Computed values

Within PBEsol, a Cd-for-Mg substitution (Cd_Mg) in MgMn2Rh3 (P4/mmm, no. 123) (substituted fraction x = 1/4) is found to have an electronic density of states near the Fermi level (within about 0.4 eV) of 0.796 states/eV per atom, a spin polarization around the Fermi energy of 65.72 % and a highest spin moment of any atom of 3.260 μB.

Within r2SCAN+rVV10, SnGe7Te4 (Cm) is found to have a compression modulus of 36 GPa.

AgAl (Fd-3m, no. 227) was studied in r2SCAN+D4, where its electronic density of states near the Fermi level (within about 0.2 eV) equals 0.275 states/eV per atom.

Within r2SCAN, the (110) surface of In2AsSb (Pmc21) (7.7 Å film) is found to have an ionization potential (IP) of 4.96 eV.

A Bi-for-Sn substitution (Bi_Sn) (next to 4 Ge) in Si3Ge2Sn (Cm, no. 8) (substituted fraction x = 1/6) was studied in r2SCAN+SOC (remark: doubtful: it includes the strain energy of another functional's geometry), where its substitution energy equals 1.15 eV.

Within r2SCAN+D3(BJ)-ATM, LaPdSi (I41md, no. 109) is found to have a formation energy of -1.00 eV atom⁻¹.

The (0001) face of Co3Sn4 (R-3m, no. 166) (t_film = 8.8 Å) was studied in PBEsol, where its surface energy per unit area equals 0.80 J/m2.

A neutral Y vacancy (next to 3 Bi and 3 Te) in Y8SiBi3Te4 (R-3m) (32-atom cell) was studied in r2SCAN, where its average nearest-neighbor outward relaxation at the defect site equals -0.067 Å and its maximum displacement of a host atom from its unrelaxed position equals 0.115 Å.

Within MACE-MPA-0 (machine-learned potential), TiCo4Ge6 (I-42m, no. 121) is found to have a formation energy of -0.25 eV atom⁻¹.

Within r2SCAN+D3(BJ), NbTi2Sn2S10 (C2/m) is found to have an a of 13.12 Å, a unit-cell edge length b of 3.501 Å, a c-axis length of 13.79 Å, a crystallographic density D_x of 3.920 g/cm^3, an average nearest-neighbour interatomic distance of 2.442 Å and a lattice angle β of the conventional cell of 93.49 deg.

Cs2InBiI6 (Fm-3m, no. 225) was studied in HSE06, where its a equals 12.63 Å, its crystallographic density D_x equals 4.449 g/cm^3, its average nearest-neighbour interatomic distance equals 3.369 Å and its average distance between Cs and its 12 nearest neighbours equals 4.468 Å.

The (101) face of Ru4AuAl5 (P4/mmm, no. 123) (t_film = 8.9 Å) was studied in MS-B86bl, where its workfunction equals 3.73 eV.

Within HSE06, a neutral Ta-on-Se antisite (Ta_Se) in Ta3In2Se6 (C2, no. 5) (33-atom supercell, referenced to the pure elements) (remark: doubtful: it includes the strain energy of another functional's geometry) is found to have a defect formation energy of 4.26 eV.

An Au-for-Ir substitution (Au_Ir) (site 3 of 3) in RuIr3 (C2/m, no. 12) (substituted fraction x = 1/24) was studied in PBEsol, where its electronic density of states near the Fermi level (within about 0.4 eV) equals 0.913 states/eV per atom.

A neutral Se vacancy in BaAl2Se2Te2 (Cccm) (28-atom cell) was studied in r2SCAN, where its calculated largest gap near E_F equals 1.693 eV and its calculated ε(lowest unoccupied) − ε(highest occupied) equals 1.693 eV.

Within optB86b-vdW, delta-Pd2Al3 is found to have an electronic density of states near the Fermi level (within about 0.4 eV) of 0.242 states/eV per atom.

Measurements on bulk BaMgBiF (LaOAgS-type (1111) tetragonal, P4/nmm) find a band gap of 0.9 eV (powder, diffuse reflectance). Within r2SCAN+D3(BJ)-ATM, the (100) face of BaMgBiF (P4/nmm, no. 129) (t_film = 13.9 Å) is found to have a calculated energy gap of 1.21 eV.

Within HSE06, a neutral O vacancy (site 4 of 4) in Ag3MnP2O8 (P-1) (42-atom cell) is found to have a calculated largest gap near E_F of 2.076 eV, a calculated ε(lowest unoccupied) − ε(highest occupied) of 2.076 eV, a total magnetic moment per cell of 12 μB and a highest spin moment of any atom of 3.549 μB.

Within r2SCAN, a vanadium-for-Sc substitution (3-fold site) in Sc4InN3 (P63/mmc, no. 194) (substituted fraction x = 1/24) (remark: doubtful) is found to have a substitution energy of 1.80 eV.

V12AlSn3 (Fm-3) was studied in r2SCAN, where its crystallographic density D_x equals 7.001 g/cm^3, its average nearest-neighbour interatomic distance equals 2.462 Å, its a equals 9.808 Å, its average distance between Sn and its 12 nearest neighbours equals 2.782 Å and its average distance between Al and its 12 nearest neighbours equals 2.626 Å.

Within vdW-DF-cx, an As-for-N substitution (As_N) (site 2 of 3) in ScIn5N6 (P31m, no. 157) (substituted fraction x = 1/18) (remark: doubtful: it includes the strain energy of another functional's geometry) is found to have a substitution energy of 1.67 eV.

Within HSE06, Ca substituting for Mg in MgMo3S4 (P-1) (1 in 4) (remark: doubtful: it includes the strain energy of another functional's geometry) is found to have a substitution energy of -1.20 eV.

Tl2CuNiF6 (P4/mmm, no. 123) was studied in vdW-DF2 (remark: not the ground state; doubtful), where its electronic density of states near the Fermi level (within about 0.4 eV) equals 0.186 states/eV per atom, its spin polarization around the Fermi energy equals 52.59 % and its highest spin moment of any atom equals 1.647 μB.

The (110) face of TiCo3Al2 (P4/mmm, no. 123) (t_film = 8.2 Å) was studied in LDA, where its net magnetic moment μ equals 0.00 Bohr magnetons per atom.